Computed values

* H3PO4 (Cm), at 1 GPa: r²SCAN+D4 (remark: doubtful) hole mass (harmonic mean over directions) 2.850 m_e
* tetragonal Hf2Al (I4/mmm): rev-vdW-DF2 (remark: doubtful: it includes the strain energy of another functional's geometry) energy of formation -0.25 eV/atom
* orthorhombic LiAgIn2Se4 (Aem2): PBEsol volume 26.7 Å³/atom
* USbAsO6, two-dimensional crystal: HSE06 theoretical band gap 3.79 eV
* Ca2AlGaN2 (Ima2): PET-MAD-S 1.6 (machine-learned potential) energy of formation -0.92 eV/atom
* rhombohedral MnPdTe (R3m): PBEsol+SOC net moment 0.00 μB/atom
* monoclinic Ca2USb2O10 (C2/m): r²SCAN+D3(BJ) (remark: doubtful) hole mass (harmonic mean over directions) 2.322 m_e
* rhombohedral Ti3Nb3Pb2 (R32): MS0 volume 18.7 Å³/atom
* YCoNiAs2 (P4/nmm): PBEsol density of states within about 0.2 eV of the Fermi level 0.504 states/eV per atom
* rhombohedral Cd2STe (R3m): SevenNet-l3i5 (machine-learned potential) volume 31.0 Å³/atom
* monoclinic Pb3Sn2HgTe6 (C2/m): HSE12 theoretical band gap 0.00 eV
* triclinic Ta2Se8ICl (P1): rev-vdW-DF2 energy of formation -0.54 eV/atom
* orthorhombic MoCu5 (Cmmm): PBEsol density of states within about 0.2 eV of the Fermi level 0.529 states/eV per atom
* monoclinic SbAs3Se6 (P21/m), uniaxial strain ∥ [100]: -0.8%: MN15 theoretical band gap 2.30 eV
* tetragonal Mg3NbAu4 (P4/mmm), biaxially strained by +2% in the (001) plane, cell otherwise fixed: HISS+SOC theoretical band gap 0.00 eV
* tetragonal TiV5Mo2 (I4/mmm): HSE06 theoretical band gap 0.00 eV
* hexagonal Hf3S (P6322): LDA bulk modulus 148 GPa
* monoclinic C10H8As3O6V (C2): HSE06+D3 (remark: doubtful: it relaxed to a cell whose proportions differ from the given one's by over 8%) volume 13.4 Å³/atom
* SC16 GaAs (Pa-3): HSE06 volume 21.1 Å³/atom; vs experiment: GaAs (F-43m): volume 22.59 Å³/atom (diffraction)
* tetragonal Mg2Hg3Te5 (I-4m2), biaxially strained by +1.6% in the (001) plane, cell otherwise fixed: TASK theoretical smallest direct gap 0.986 eV
* hexagonal NaSrSb (P63/mmc): MACE-MPA-0 (machine-learned potential) lowest optical phonon at the zone centre (negative if imaginary) 52.20 cm⁻¹
* tetragonal PtS (P42/m), biaxially strained by +2% in the (100) plane, cell otherwise fixed: CAM-B3LYP theoretical band gap 3.97 eV; vs experiment: unstrained PtS (P42/mmc): optical gap 0.8 eV (298 K)
* triclinic Zn2HgS3 (P1): r2SCAN mean electron mass 0.20 m_e
* monoclinic Pd3IrGe4 (C2/m): r2SCAN volume 16.4 Å³/atom